DFT results

When AgPd(IO3)3 [P-1] is calculated with PBE0, the calculated least direct gap is 4.27 eV.

Measurements on LiYF4 (I41/a) find a band gap of 10.0 eV (scheelite). When LiYF4 [I41/a] (on the r2SCAN structure) is calculated with PBE0, the calculated least direct gap is 11.10 eV.

Measurements on Rb3Sb2Br9 (P-3m1) find an optical gap of 2.48 eV (at an unstated temperature). We ran DD-RSH-CAM with spin-orbit coupling on Rb3Sb2Br9 [P-3m1] (on the r2SCAN+rVV10 structure) and found that its calculated least direct gap is 2.97 eV.

Experiment gives PbF2 (Fm-3m) a band gap of 5.0 eV (cubic). We ran r2SCANh on lead(II) fluoride (PbF$_{2}$) [No. 225] and found that its calculated least direct gap is 5.82 eV.